First-principles data

SCAN gives ordered Mg0.25Zn0.75O (Pmm2, orthorhombic) (-1.5% biaxial strain in the (001) plane) a volume of 11.7 Å³ per atom.

LDA gives Sn4Ni3Pd (Pm, monoclinic) (+3% biaxial strain in the (100) plane) a volume of 16.9 Å³ per atom.

rev-vdW-DF2 predicts that CuGeO2 (Cm, monoclinic) has a volume of 11.7 Å³ per atom.

RPBE gives Ag2S (Cmcm, orthorhombic) (-0.5% biaxial strain in the (001) plane) a volume of 22.9 Å³ per atom. Measurements on unstrained Ag2S (P21/c) find a volume of 17.97 Å³/atom (diffraction).